Simulation summary

r2SCAN+rVV10 on rev-vdW-DF2 geometries predicts that an ordered monolayer of the alcohol C4H10O (R-OH → RO* + H*, R = butyl, H* on a surface anion) on clean (1̄11) surface of monoclinic ZrO₂ (remark: not checked against measurements; a small difference, which magnifies errors; at one density or more, protons moved, so the layer isn't quite the equation's product) has an incremental reaction energy per added molecule (2.25 → 4.51 nm⁻², negative if exothermic) of -1.4 eV.
HISS predicts that N on Si's site next to Zn on Si's site in diamond cubic Si (Fd-3m) (net spin 1 μB at charge 0 and 0 μB at charge -1) has a ΔQ (0/-1) of 1.56 amu^½ Å and a ΔR_max between charge states 0 and -1 of 0.13 Å.
RPBE//r2SCAN+rVV10 predicts that the removal of one surface atom as GeBr(g) on mixed H/Br-terminated Ge(111), made from the one-H-per-top-Ge-atom surface by replacing 2.4 H per nm² with Br (1.25 nm² surface cell) (remark: not checked against measurements; an upper bound) has an E_removal (easiest site found, any ligands from the surface) of 3.46 eV.
PBEsol on r2SCAN geometries gives the recoil ejection of SiCl from the surface of (100)-oriented Si₀.₅Ge₀.₅ (2×1 surface reconstruction, termination of 1 Cl/dimer atom) (kick 25° from the outward normal at a random open azimuth to the group SiCl as a whole, which has 3 Si-Ge bonds to the surface and whose Si lies 2.03 Å below the highest atom, 1.22 nm² cell at 0 K) (remark: not checked against measurements) an energy cost of removing a neutral SiCl group with both fragment and surface held rigid of 5.48 eV.
TASK gives interstitial C near the SiO₂/4H-SiC interfaces on both polar faces (4.5 Å into amorphous SiO₂ from interface 2 (C face, (0001̄), of 4H-SiC), bonded to 1 O + 1 Si at charge +2 and to 1 O + 2 Si at charge -2) (remark: one site in one model; one charge is only metastable; includes a wider rearrangement of the stack; not converged with the cell's size; the same calculation in HSE06 missed its lab check) a +2/+1 CTL referenced to the 4H-SiC VBM of -0.05 eV.
rev-vdW-DF2 gives PH₂* → PH* + H* on Co/Si-terminated CoSi₂(110) (remark: not checked against measurements) a ΔrE for separately adsorbed species of -0.01 eV.
r²SCAN gives polar Pca2₁ HfO₂ containing Ho on 12.5% of cation sites together with compensating O-site vacancies on 3.12% of O sites (cell and ions relaxed to zero stress, single Hf₂₈Ho₄O₆₂ SQS cell, single-domain state, 1 along the long axis, 3 along P measured from the fluorite phase) (remark: not checked against measurements) an elastic stiffness C11 of 339 GPa, an elastic stiffness C22 of 383 GPa, an elastic stiffness C33 of 388 GPa, an elastic stiffness C23 of 131 GPa, an elastic stiffness C13 of 110 GPa and an elastic stiffness C12 of 141 GPa.
Measurements on Ni3Sn4 (C2/m) find a = 12.214, b = 4.06, c = 5.219 Å (diffraction, on the paper's own axes). r²SCAN gives Ni3Sn4 (C2/m) (Ni3Sn4-type structure, axes b < c < a, β = 105°) a lattice parameter a of 12.177 Å, a unit-cell parameter b of 4.063 Å, a c lattice constant of 5.204 Å and an angle β between lattice vectors a and c of 105.11 degrees.
RPBE//r2SCAN+rVV10 gives the ligand transfer F* + Si(CH3)4 → CH3* + SiF(CH3)3, which hands CH3 to a top Li atom (originally bonded to 5 F) on (100) LiF (1.18 nm² surface cell) (remark: not checked against measurements; includes a rearrangement after desorption) a desorption energy (E_des) of the gas-phase product of -1.28 eV.
a mean-field microkinetic model on rev-vdW-DF2 (worse than guessing on published processes) predicts that thermal atomic layer deposition of Co on Co(0001) using bis(ethylcyclopentadienyl)cobalt followed by (CH₃)₃CNH₂ (doses: 10 Pa for 2 s then 100 Pa for 10 s, with 5 s purges) (remark: this model missed its lab check; the model has no sink for the precursor's carbon, so any that stays limits growth; saturation is unsure, as dense layers rebuild the surface; no growth of Co, with solid C favoured; that may be false, as this functional puts deposition too far uphill) has a net per-cycle Co growth at 100 °C of 0.00 atoms/nm², a net per-cycle Co growth at 200 °C of 0.00 atoms/nm², a net per-cycle Co growth at 300 °C of 0.00 atoms/nm² and a net per-cycle Co growth at 400 °C of 0.00 atoms/nm².
LAK on r2SCAN geometries gives a Zn atom (neighbours O at 1.87, 1.91 and 1.96 Å; nearest metal Ga at 3.02 Å; 2.51 Å from the defect) at an O vacancy with one H 2.2 Å away (charge 0; as H on metal; the missing O was bonded to 2 Ga and 1 Zn; the metals nearest to the vacant site are Ga at 1.9 Å, Zn at 2.5 Å, Ga at 2.7 Å, Zn at 3.1 Å and Zn at 3.2 Å) in amorphous indium gallium zinc oxide with an atomic ratio of In:Ga:Zn = 1:1:2 (remark: a learned potential made the glass; this form is never the stable one in HSE06) a Ns↑ − Ns↓ in the atom's PAW sphere of 0.003 electrons, a p spin population ρp inside the atom's PAW sphere of 0.009 electrons and a d contribution to the atomic spin moment inside the PAW sphere of 0.010 electrons.
optB88-vdW//rev-vdW-DF2 gives the reaction Ru(EtCp)2* → Ru(cyclo[C(CH2CH3)CCHCHCH])(EtCp)* + H* on Ru(10-15) precovered with 5.9 NH per nm² (surface cell area 1.69 nm²) (remark: the same calculation in rev-vdW-DF2 missed its lab check on clean surfaces' barriers; the layer rearranges into a higher form than its reference, and a lower one may exist; an adsorbate's ring lies on the surface, and has nearly left its metal; an adsorbed state may be short-lived; the search may have missed a lower arrangement of the layer; the barrier may be too low, as DFT didn't follow the whole path) a forward activation barrier from the adsorbed reactant of 0.31 eV.
r2SCAN-D4/SMD//B3LYP-D4 gives the aqueous oxidation of the Si-Sb bond of Si(OH)3-SbH2 (a cluster model of antimony-doped silicon) by peracetic acid (3 additional explicit water molecules, 1 M etchant, single-step oxidation) (remark: this method missed its lab check) an effective activation Gibbs energy at 25 °C (maximum rise above the lowest preceding minimum, reactants included) of 55.3 kJ mol⁻¹ and a log10 of the per-bond transition state theory rate in s⁻¹ at 25 °C in 1 M etchant of 3.1.
r2SCAN+rVV10 gives one Ti adatom on monolayer MoS₂ stretched biaxially by 3% (remark: may depend on the cell and k-mesh; functionals disagree on its spin) a shortest adatom–S bond length at the saddle point of the hop with the lowest activation energy of 2.30 Å, a hTS of the easiest hop (zero at the clean surface's outermost atom) of 1.44 Å, a q_Bader(TS), lowest-barrier hop of 1.20 e and a Hirshfeld spin moment (absolute value) of the diffusing adatom at the top of the lowest hopping barrier of 2.13 μ_B.
ωB97M-V/SMD//B3LYP-D4 gives Zr–O bond cleavage in Zr(OH)₃-OZr(OH)₃ (a cluster model of ZrO₂) by HF in aqueous solution (pathway other than the lowest located, new ligand first coordinates at the metal center, 6 additional waters treated explicitly, 1 molar etchant) (remark: this method missed its lab check; the vibrations don't confirm a saddle; the metal has fewer neighbors than in many solids, so may react far more easily than its film; the metal may hold too few waters; ωB97M-V's barriers on metals are below measured ones; forms with a further bridge, which can be much lower, were left out) an effective activation Gibbs energy at 25 °C (maximum rise above the lowest preceding minimum, reactants included) of 46.4 kJ mol⁻¹.
RPBE on r2SCAN geometries gives the W(V) defect in V₂AlC (vanadium aluminum carbide) (P6₃/mmc) (remark: not checked against measurements) a dissolution energy of W with elemental bulk W and V as reference states of 0.78 eV.
r2SCAN on HSE06 geometries predicts that Ge on Si's site next to vanadium (V, which isn't a vacancy) on Si's site in 4H-SiC (P63mc) (4H polytype, charge 0, spin 1/2, on the hexagonal site of Si and the quasi-cubic site of Si, about Cs symmetry, nucleus: C with 3 Si at 1.86 to 1.89 Å and 1 V at 1.95 Å, 1.95 Å from the atom with the most spin) (remark: in a test radical the isotropic part was over 25% off the all-electron value) has an A_iso(¹³C) of -16.9 MHz and an axial component b of the carbon-13 hyperfine tensor (A∥ = a + 2b) of -1.07 MHz.
r2SCAN on HSE06 geometries gives the Ti(Mg)-B(Mg) associate in MgO (magnesium oxide) (charge +1, spin 1, about C1 symmetry, nucleus: B with 3 O at 1.39 to 1.40 Å and 3 Mg at 2.40 to 2.46 Å, part of the defect, 3.13 Å from the atom with the most spin) an e²qQ/h for ¹¹B of 3.42 MHz and a Voronoi atomic spin population ρ of 0.018 electrons.
r²SCAN gives interstitial Zn near the a-SiO₂/a-InGaZnO₄ interface (model 2) (0.0 Å into the amorphous InGaZnO4 from interface 1, bonded to 4 O at charge +2) (remark: one site in one model; shallow levels aren't counted; includes a wider rearrangement of the stack; the defect moves or rebonds away from this site) a most stable charge state over the full EF range of the a-InGaZnO₄ bandgap of 2 e.
PW6B95-D3(BJ)//ωB97X-D3(BJ) gives the gas-phase proton-transfer reaction InClI₂ + HI → InI₃ + HCl a ΔH_rxn at 298 K of -30.5 kJ mol⁻¹.
r2SCAN+rVV10 on rescaled r2SCAN geometries gives the V_Al–Br complex in IrAl (Pm3̄m) (Br coordinated by 8 Ir and 6 Al) (remark: not checked against measurements; the real crystal is probably full of vacancies, unlike this ideal one; the small cell strains the interstitial, raising its energy) an Eb of interstitial Br to the vacancy (no ZPE, Eb > 0 for attraction) of 5.56 eV and a trapping energy of interstitial bromine at the vacancy (positive if trapping is favourable, including r2SCAN zero-point energy) of 5.59 eV.
HSE06 on r2SCAN geometries gives an In atom (bonded to 6 O; 3.87 Å from the defect) at interstitial H (charge -1; as H on metal; nearest metals In at 2.0 Å, In at 2.0 Å, Zn at 2.6 Å, Zn at 3.0 Å and Ga at 3.2 Å) in amorphous indium gallium zinc oxide with an atomic ratio of In:Ga:Zn = 5:1:3 (remark: such values missed their lab check, which had only other elements; a learned potential made the glass; usually not the lowest form at this charge) a ¹¹⁵In quadrupolar coupling constant C_Q of 111 MHz.
harmonic transition-state theory on r2SCAN+rVV10//rev-vdW-DF2 gives the reaction H2O2* → 2 OH* on Rh(111) precovered with 2.5 Me-amd per nm² (1.57 nm² cell, Me-amd: N,N'-dimethylacetamidinate) (remark: the same calculation in rev-vdW-DF2 missed its lab check on clean surfaces' barriers; any barrier to entering the layer is left out; the slab's lower magnetic state isn't used) a log10(reaction probability per collision from the gas) at 300 °C, site blocking by the layer ignored of 0.0.
DD-PBE0 on HSE06 geometries predicts that the Zn(Al)-Zn(Al) associate in sapphire (aluminum oxide) (charge -1, spin 1/2, about C1 symmetry, nucleus: Al with 6 O at 1.86 to 1.97 Å, 1.86 Å from the atom with the most spin) (remark: HSE06, which gave the structure, may spread the hole too far) has a ²⁷Al CQ of -1.90 MHz and a Voronoi atomic spin population ρ of -0.004 electrons.
r2SCAN+rVV10 predicts that the reaction AsH2C(CH3)3(g) + Cl* → AsHC(CH3)3* + HCl(g) (exchange with a surface group; the molecule's H atom bonds to the surface group's Cl atom, and the rest of the molecule stays on the surface) at a surface In atom on otherwise clean InP(001)-(2×4) with mixed dimers (an adjacent phosphorus terminated by hydrogen, lateral cell area 2.77 nm²) (remark: its k-points omit Γ, so the gap may be too wide) has a position of the reacted slab's lowest empty electronic state relative to E_vac after release of any product gas of -2.98 eV.
HSE predicts that interstitial H (charge 0; as H on metal; nearest metals Zn at 1.7 Å, In at 2.1 Å, In at 3.0 Å, In at 3.1 Å and In at 3.2 Å) in indium zinc oxide (amorphous, 5 In per 1 Zn) (remark: not checked against measurements; a learned potential made the glass; the structure isn't a minimum in HSE06) has an energy of this form relative to the mean of the charge states either side, positive when it is never stable, counting only the hydride at -1 of 2.37 eV.
collision-limit rate theory on ωB97M-V//ωB97X-D3(BJ) gives the gas-phase ligand exchange HfHCl3 + AlH3 → HfH2Cl2 + AlH2Cl (remark: not checked against measurements; no saddle was found, and the real rate may be far lower; the pair may be trapped as a complex) a common logarithm of an upper bound on the high-pressure-limit reaction probability per collision at 100 °C of -5.4, a common logarithm of an upper bound on the high-pressure-limit reaction probability per collision at 200 °C of -4.0, a common logarithm of an upper bound on the high-pressure-limit reaction probability per collision at 300 °C of -3.1 and a common logarithm of an upper bound on the high-pressure-limit reaction probability per collision at 400 °C of -2.5.
HSE predicts that the Naᵢ-Ge(Si) associate in quartz (silica) (P3₂21) (total magnetic moment 0 μB for q = +1 and 1 μB for q = 0, metastable configuration at q = +1) (remark: one charge is never the lowest (negative U); one vibration describes it poorly; such values missed their lab check) has a Huang–Rhys factor on the q = +1 potential energy surface, starting from the q = 0 structure of 120, a ħΩ (charge +1, +1/0 configuration coordinate) of 21 meV, a ħΩ (charge 0, +1/0 configuration coordinate) of 27 meV and an emission FWHM at 0 K for hole capture in charge state 0 of 0.65 eV.
binary-encounter-Bethe (BEB) theory on G0W0 levels//ωB97X-D3(BJ) predicts that gaseous NbS2 (name: niobium disulfide) (remark: not checked against measurements) has a peak electron-impact TICS of 14.7 Å² and an electron kinetic energy at the ionisation cross-section peak (E_peak) of 56 eV.
r2SCAN+rVV10 gives a freestanding (111)-oriented HfO₂ thin film 10 cation layers thick, cut from the ferroelectric orthorhombic Pca2_1 phase (polarization along c, 1 F⁻ adsorbed on the positive surface and 1 O replaced by F on the negative surface per 45 Å² cell) (remark: not checked against measurements) a vertical distance from cation layer 1 to cation layer 2, counted from the surface with positive bound charge of 2.942 Å, a vertical distance from cation layer 2 to cation layer 3, counted from the surface with positive bound charge of 2.937 Å, a vertical distance from cation layer 3 to cation layer 4, counted from the surface with positive bound charge of 2.939 Å, a vertical distance from cation layer 4 to cation layer 5, counted from the surface with positive bound charge of 2.939 Å, a vertical distance from cation layer 5 to cation layer 6, counted from the surface with positive bound charge of 2.939 Å and a vertical distance from cation layer 6 to cation layer 7, counted from the surface with positive bound charge of 2.939 Å.
RPBE//rev-vdW-DF2 predicts that CHCCHCHCC on the Al-terminated (110) surface of D0₂₃ ZrAl₃ (remark: the same calculation in rev-vdW-DF2 missed its lab check) has a formation energy ΔEf with respect to gaseous CH₄ and H₂ of 9.55 eV.
LAK on r2SCAN geometries predicts that an O atom (bonded to 1 Ga and 3 Zn; 2.94 Å from the defect) at interstitial H (charge -1; as a hydroxyl; nearest metals Zn at 2.5 Å, Zn at 2.6 Å, Zn at 2.7 Å, Zn at 2.8 Å and Zn at 2.9 Å) in gallium zinc oxide (amorphous, 1 Ga per 5 Zn) (remark: such values missed their lab check; a learned potential made the glass; metals trap two of the electrons, and in HSE06 such forms are almost never as stable as charge +1; includes a lasting rearrangement of the glass) has a ¹⁷O NMR quadrupolar coupling parameter C_Q of -3.03 MHz.